Computed values

[DFT-r2SCAN] orthorhombic zinc hafnium oxide Zn2HfO4 [Cmmm] (remark: doubtful): directionally averaged hole effective mass (harmonic mean) = 1.703 m₀
[DFT-r2SCAN] cubic copper selenophosphate [P-43m], +0.5% biaxial strain in the (001) plane: average volume per atom = 20.6 A^3/atom; vs observed: unstrained Cu3PSe4 (Pmn21): volume 20.39 Å³/atom (diffraction)
[DFT-HSE06] Sr6As3P [Cm] (remark: doubtful: it relaxed to a cell whose proportions differ from the given one's by over 8%): electron effective mass m* = 0.18 m₀
[DFT-PBEsol] CaAgSi3 [I4mm]: B0 = 85 GPa